Computed values

* SnSb2S2Te2 (space group R3m), +2.4% uniaxial strain along [1-100], other dimensions held: r2SCAN+rVV10 strain energy 2.987 meV per atom, axial stress under uniaxial loading (tensile positive) 1.231 GPa
* Rh₅Ta (space group Cmmm): RPA@r2SCAN heat of formation -0.40 eV per atom
* Li2SrGeSe2S2 (space group Fmm2): PET-OMAD-S (machine-learned potential) V/N 21.8 Å^3/atom
* AuI₄Rb₃ (space group Cmmm): PET-OMat-S (machine-learned potential) (remark: doubtful: it relaxed to a cell whose proportions differ from the given one's by over 8%) heat of formation -1.19 eV per atom
* GeS₂Se₂Si (space group C2): LDA softest optical mode frequency at q = 0 (negative if unstable) 57.84 1/cm
* magnetite (Fe₃O₄) (space group Fd3̄m), P = 5 GPa: HSE06 V/N 10.5 Å^3/atom [expt.: Fe3O4 (Fd-3m) at ambient pressure: volume 10.57 Å³/atom (diffraction)]
* BIn₂Ir₂ (space group Immm), P = 4.5 GPa: PBEsol V/N 15.3 Å^3/atom
* CZnZr₂ (space group P6₃/mmc): PBEsol bulk modulus 116 GPa
* Bi₂Se₃ (space group P3̄m1): RPA@r2SCAN heat of formation -0.40 eV per atom [expt.: Bi2Se3 (R-3m): formation enthalpy -140.2 kJ/mol]
* AlBN₂ (space group P4̄m2), +1.5% shear deformation between [100] and [001]: RS-DDH computed direct band gap 4.805 eV
* InGaS2Se (space group Cmc21), -2.25% uniaxial strain along [010], other dimensions held: LDA strain energy 1.691 meV per atom, axial stress under uniaxial loading (tensile positive) -1.156 GPa
* ClPS (space group P3m1): PET-MAD-S 1.6+D3(BJ) (machine-learned potential) (remark: without LO-TO splitting) maximum zone-center phonon frequency (no LO-TO splitting) 439 1/cm
* Ag₃Al₂Cu (space group Pm): PBEsol (remark: without LO-TO splitting) maximum zone-center phonon frequency (no LO-TO splitting) 289 1/cm
* GeNiPt (space group P4/nmm): r2SCAN ρ(300 K) 11.4 μΩ-cm
* Ag₃RbS₂ (space group P4̄m2), P = 0.5 GPa: HSE06 computed direct band gap 0.361 eV
* B₃N₂P (space group I4̄m2), P = 9 GPa: DSH computed direct band gap 2.651 eV